Calculated properties

At the PBEsol level, hexagonal-diamond Ge (P63/mmc) shows a bulk modulus of 66 GPa. Experimentally, Ge (4-coordinated, Fd-3m) has a bulk modulus of 75 GPa.

According to LDA, B2 NiAl has a bulk modulus of 185 GPa. When NiAl (Pm-3m) is measured, the bulk modulus is 158 GPa.

At the PET-OMAD-S (machine-learned potential) level, Ga$_2$AlP$_2$Sb (I$\bar{4}$m2) shows a bulk modulus of 68 GPa.

According to RPBE, bct Sn (I4/mmm) has a bulk modulus of 35 GPa. In the lab, it shows a bulk modulus of 56.65 GPa (body-centered tetragonal, high-pressure phase, extrapolated to zero pressure, diamond anvil XRD).

According to r2SCAN, ordered W$_{0.625}$Mo$_{0.375}$ (R32) has a bulk modulus of 297 GPa.

At the PBEsol level, the Nb-W compound NbW (Pm$\bar{3}$m) shows a bulk modulus of 252 GPa.

According to PBEsol, YScGaN$_3$ (yttrium scandium gallium nitride) (P3m1) (-0.75% (0001) biaxial strain) has a bulk modulus of 205 GPa.

According to PET-OMAD-S (machine-learned potential), TlCu$_2$Se$_2$ (thallium copper selenide) (I4/mmm) has a bulk modulus of 44 GPa.

At the PBEsol level, ZrHf$_2$C$_3$ (zirconium hafnium carbide) (Immm) shows a bulk modulus of 249 GPa.

At the PBEsol level, ScP (Fm-3m) (on the lattice of ScAs) shows a bulk modulus of 72 GPa.

According to PBEsol, ordered Zr$_{0.25}$Ti$_{0.75}$N (Pm$\bar{3}$m) has a bulk modulus of 285 GPa.

At the r2SCAN level, the Pt-Au compound PtAu (P4/mmm) shows a bulk modulus of 207 GPa.